Calculated properties

Within DFT (PBE), ordered GaP0.6As0.4 (space group No. 160) (biaxial ε∥ = +1.2%, (0001) plane) is found to have an a of 4.007 Å, a c-axis length of 48.28 Å, a density of 4.388 g/cc, a mean NN distance of 2.412 Å, a minimum first-shell distance around P of 2.386 Å and a longest P bond length in the first coordination shell of 2.434 Å.

CrN (space group P-6m2) was studied in SevenNet-l3i5 (machine-learned potential) (remark: without LO-TO splitting), where its highest phonon wavenumber at q = 0 (without LO–TO splitting) equals 374 1/cm. As measured, CrN (Fm-3m) has a highest zone-centre phonon of 403 cm⁻¹ (film, 300 K, far-infrared ellipsometry).

Within DFT (PBEsol), Co2 Mn2 N1 (space group No. 65) (under +1.5% shear between [010] and [100]) is found to have a maximum local spin moment of 2.068 μB.

ordered Al2S1.5Se1.5 (space group No. 10) (uniaxial strain ∥ [100]: +1.5%, transverse dimensions constant) was studied in PBE+D3(BJ), where its effective mass of electrons equals 0.29 m0.

B1 Ga1 N1 P1 (space group No. 187) (+1% (0001) biaxial strain, out-of-plane dimension fixed) was studied in PBE+D3(BJ), where its lowest Γ-point phonon frequency excluding acoustic modes (imaginary reported as negative) equals 22.37 1/cm.

Within EAM (force field), Co6 Mo1 Ti1 (space group No. 123) is found to have a lowest Γ-point phonon frequency excluding acoustic modes (imaginary reported as negative) of 89.12 1/cm.

Mn6IrNi (space group P4/mmm) was studied in DFT-LDA, where its enthalpy of formation equals -0.1 eV/atom.

Within DFT (PBE), Al3 N8 V3 (space group No. 174) is found to have a cell volume per atom of 13 Å^3/atom.

C4 Mo1 Nb1 Ta2 (space group No. 35) was studied in DFT (PBE), where its theoretical band-gap energy equals 0.0 eV.

Within PET-OMAD-S (machine-learned potential), Zn2SnO4 (space group Pbam) (-0.5% biaxial strain in the (001) plane) is found to have a cell volume per atom of 11 Å^3/atom.

Ni2GaSb (space group Pmn21) was studied in DFT (PBEsol), where its density of states within about 0.2 eV of the Fermi energy equals 0.315 states/eV per atom.

Bi1 Co1 Fe2 O6 (space group No. 14) was studied in r2SCAN meta-GGA, where its theoretical band gap on the k-point mesh, which may exceed the true gap (0 if below 0.1 eV) equals 0.48 eV.

ordered AlSe0.5S0.5 (space group No. 187) was studied in PBE+D3, where its effective mass of electrons equals 0.67 m0.

MgZnSn2O6 (space group R3) (-1.2% biaxial strain in the (0001) plane) was studied in HSE06@PBE, where its theoretical minimum direct energy gap equals 3.992 eV.

Within MS2, ordered GaTe0.75S0.25 (space group No. 156) (biaxial ε∥ = -2%, (0001) plane) is found to have a theoretical minimum direct energy gap of 0.797 eV.

N6 Sc5 Y1 (space group No. 47) (biaxial ε∥ = -2%, (001) plane) was studied in r2SCAN meta-GGA, where its cell volume per atom equals 12 Å^3/atom.

Within r2SCAN meta-GGA, L12 Ni3Fe (under 2.5 GPa pressure) is found to have a density of states within about 0.2 eV of the Fermi energy of 0.594 states/eV per atom, an average Fermi velocity of 3.824 10⁵ m/s, a DOS spin polarization near EF of -56.89 % and a maximum local spin moment of 3.154 μB. As measured, Ni3Fe (Cu3Au type, Pm-3m) at ambient pressure has an ordered moment of 2.99 μB (for Fe, ordered state).

A sheet of GeBi2Te4 (-0.5% biaxial strain in its plane) was studied in DFT (PBEsol), where its mean NN distance equals 2.992 Å, its distance between the outermost atomic planes equals 11.16 Å, its minimum first-shell distance around Bi equals 3.019 Å and its longest Bi bond length in the first coordination shell equals 3.217 Å.

F4 Fe1 In2 (space group No. 139) was studied in DFT (PBEsol), where its cell volume per atom equals 16 Å^3/atom.

S7 Se1 Ti2 W2 (space group No. 6) was studied in GFN1-xTB (tight binding), where its density of states within about 0.4 eV of the Fermi energy equals 0.633 states/eV per atom.

ordered PbS0.5Se0.5 (space group No. 99) was studied in rVV10, where its theoretical band-gap energy equals 0.3 eV. Measurements on PbS0.5Se0.5 (alloy, Fm-3m) find a band gap of 0.33 eV (300 K).

Within DFT (PBEsol), K2AgFeH6 (space group P4/mmm) is found to have a theoretical band-gap energy of 0.0 eV.

Within GFN1-xTB (tight binding), As2 B5 P2 Sb1 (space group No. 119) (remark: without LO-TO splitting) is found to have a highest phonon wavenumber at q = 0 (without LO–TO splitting) of 755 1/cm.

Within rev-vdW-DF2, In1 Sn1 (space group No. 194) (remark: doubtful) is found to have an average Fermi velocity of 9.613 10⁵ m/s and an energy difference ΔE with respect to the Cmme phase of 70.48 meV per atom.